Computed values

hybrid DFT (HSE06) predicts that dititanium carbide in P-3m1 has a computed band-gap energy of 0.0 eV.
r2SCAN+rVV10 gives C19Cr2Fe3O19Sb2 in P-1 (-3% [010] uniaxial strain) a total energy per atom referenced to zero strain of 0.960 meV atom⁻¹ and a uniaxial stress σ (positive in tension) of -0.750 GPa.
rev-vdW-DF2 gives AgGaP2Se6 in P-31c (remark: doubtful) a harmonic mean of the directional hole effective masses of 0.992 m₀.
HSE06+D3(BJ) predicts that WHfS2Te2 in P-3m1 has a computed band-gap energy of 0.0 eV.
rVV10 gives C26H8F4N4S2 in P21/c a volume of 11 Å^3/atom. Measurements on it find a volume of 12.05 Å³/atom (298 K, diffraction).
DFT (r2SCAN) gives intermetallic Rh3AgCu2Al2 in Pmmm (+0.8% [010] uniaxial strain) a near-Fermi-level density of states (DOS, window half-width ≈ 0.2 eV) of 0.353 states/eV per atom, a total energy per atom referenced to zero strain of 0.623 meV atom⁻¹ and a uniaxial stress σ (positive in tension) of 1.831 GPa.
MACE-MPA-0 (machine-learned potential) predicts that the scandium nickel vanadium oxide Sc2NiVO6 in R3 has an elastic constant C44 of 61.60 GPa, a Hill-averaged Poisson ratio of 0.342, a polycrystalline longitudinal elastic wave velocity vl of 7.667 km s⁻¹, a polycrystalline transverse sound velocity of 3.755 km s⁻¹ and a Debye temperature from elastic constants of 563.0 K.
DFT (PBEsol) gives the niobium vanadium oxide NbVO5 in Cc (remark: doubtful) a conduction-band effective mass of 1.73 m₀.